compound, symmetry, case, method, remark, result, lab value
TiMoN2, "P3m1, no. 156", -, PET-OMat-S (machine-learned potential), -, elastic modulus C44 2.79 GPa; VRH Poisson's ratio 0.458, -
α-MoB2, P6/mmm, -, DFT-PBE, -, formation energy from the elements -0.29 eV atom⁻¹, "formation enthalpy = -96.3 kJ/mol (hexagonal, 298 K)"
TaCuAl, "Amm2, no. 38", at 6 GPa, EAM (force field), -, V/N 14.5 Å^3/atom, -
SnPb3S4, "Cmmm, no. 65", at 6 GPa, DFT-PBEsol, -, V/N 23.2 Å^3/atom, -
YLuSi2O7, C2/m, -1% biaxial strain in the (100) plane, DFT-PBEsol, -, computed VBM–CBM gap 4.79 eV, -
Ni, -, -, DFT (LDA), -, V/N 10.1 Å^3/atom, volume = 10.94 Å³/atom (diffraction)
rock-salt AgCl, Fm-3m, +4.5% shear strain between [001] and [110], DFT-PBE, -, mean NN distance 2.809 Å; distance from chlorine to the closest atom in its first coordination shell 2.809 Å; maximum first-shell Cl–neighbour separation r_max 2.809 Å, -
MoO3, -, "2D slab, +2.4% in-plane biaxial strain", DFT-PBEsol, -, electron affinity χ 6.61 eV, -
B2 PdCu, -, -, EAM (force field), without LO-TO splitting, ω_max(Γ) 205 cm^-1, -
CdGa2O4, "Cc, no. 9", -, DFT-PBEsol, -, hole effective mass (harmonic mean over directions) 0.852 mₑ, -
CuAu-I ordered In0.5Ga0.5As, -, "+3% strain along the [110] axis, no transverse cell relaxation", DFT (LDA), -, computed VBM–CBM gap 0.00 eV, "In0.5Ga0.5As (alloy, F-43m): band gap = 0.72 eV (polycrystal, 300 K, direct, n = 5e16 to 2.5e18 cm-3, photoconductivity)"
ZnS, "P6_3mc, no. 186", "initial space group P63mc, form 1", optB88-vdW, doubtful: it includes the strain energy of another functional's geometry, formation energy from the elements -0.98 eV atom⁻¹, "ZnS (β, F-43m): formation enthalpy = -203 kJ/mol"
LaBiFe2O6, R32, no spin, LAK, doubtful: it includes the strain energy of another functional's geometry, energy difference E − E(FM start) 1232 meV per Fe atom, -
stannite Cu2HgSnSe4, -, -, DFT (LDA), -, formation energy from the elements -0.25 eV atom⁻¹, -
Li2H2AsCl, "Pm, no. 6", with the lattice vectors of Li2H2PCl, vdW-DF, -, D(E) averaged from about 0.2 eV below to about 0.2 eV above E_F 0.059 states/eV per atom, -
pyrochlore Y2Hf2O7, -, uniaxial strain ε = -1% along [110], DFT-PBE, -, density 7.452 g/cm³; mean NN distance 2.122 Å; distance from yttrium to the closest atom in its first coordination shell 2.264 Å; maximum first-shell Y–neighbour separation r_max 2.526 Å; average strain perpendicular to the loading direction 0.268 %, -
AlVO4, "P-42_1m, no. 113", -, DFT-PBEsol, -, V/N 9.7 Å^3/atom, -
Mo3ReS4Te4, "Pm, no. 6", at 1 GPa, DFT-PBEsol, -, D(E) averaged from about 0.4 eV below to about 0.4 eV above E_F 0.352 states/eV per atom, -
MnBiGaTe4, -, 2D slab, DFT-PBE, doubtful, work function φ 4.91 eV, -
Ba2PCl, "R-3m, no. 166", -1.5% (10-10) biaxial strain, HSE06@PBE, -, computed VBM–CBM gap 1.69 eV, -
CrTiWN3, P-3m1, -, PET-OMat-S (machine-learned potential), -, G_VRH 87.57 GPa; modulus of elasticity (Hill average) 238.4 GPa; elastic modulus C11 435.9 GPa; elastic modulus C12 191.8 GPa; elastic modulus C13 237.3 GPa; elastic modulus C33 375.1 GPa, -
TiO2, "P3_121, no. 152", uniaxial strain ε = -0.75% along [0001], MACE-MPA-0 (machine-learned potential), -, energy relative to the unstrained structure 0.154 meV per atom; uniaxial stress σ (positive in tension) -0.331 GPa, -
ordered Si0.5Ge0.5, "Cm, no. 8", -, DFT-r2SCAN, -, incompressibility 85 GPa, -
ordered Mg0.375Zn0.625O, "Pm, no. 6", uniaxial strain ε = +1% along [001], DFT-r2SCAN, -, maximum first-shell O–neighbour separation r_max 1.994 Å; average strain perpendicular to the loading direction -0.364 %, -